Simulation summary

SnGe3Sb4 in P-3m1
functional: PBE
mean atomic volume: 26.2 Å3/atom

Li2SbNbO6 in R-3
functional: PBEsol
mean atomic volume: 10.5 Å3/atom

nickel titanium chloride NiTiCl6 in R3
functional: LDA
mean atomic volume: 20.0 Å3/atom

fcc Fe in Fm-3m
functional: revPBE
remark: not the ground state
mean atomic volume: 10.8 Å3/atom
experimental value: volume = 11.58 Å³/atom (diffraction)